First-principles data

tetragonal Lu2MoO6 (space group I-42m, No. 121) by PET-MAD-S 1.6 (machine-learned potential) (remark: without LO-TO splitting) -> highest-frequency Γ mode without LO–TO splitting 943 1/cm
tetradymite-type Sb2SeTe2 (space group R-3m, No. 166), under 4 GPa by MACE-MPA-0+D3(BJ) (machine-learned potential) (remark: without LO-TO splitting) -> highest-frequency Γ mode without LO–TO splitting 186 1/cm; vs experiment: Sb2SeTe2 (rhombohedral tetradymite-type, R-3m) at ambient pressure: highest zone-centre phonon = 168 cm⁻¹ (300 K, polarised micro-Raman)
Hf2NbC3 (space group P-3m1), +0.8% uniaxial strain along [0001] by DFT-HSE06 (remark: without LO-TO splitting) -> highest-frequency Γ mode without LO–TO splitting 665 1/cm
trigonal HfWGaC (space group P-3m1, No. 164) by DFT-PBEsol (remark: without LO-TO splitting) -> highest-frequency Γ mode without LO–TO splitting 633 1/cm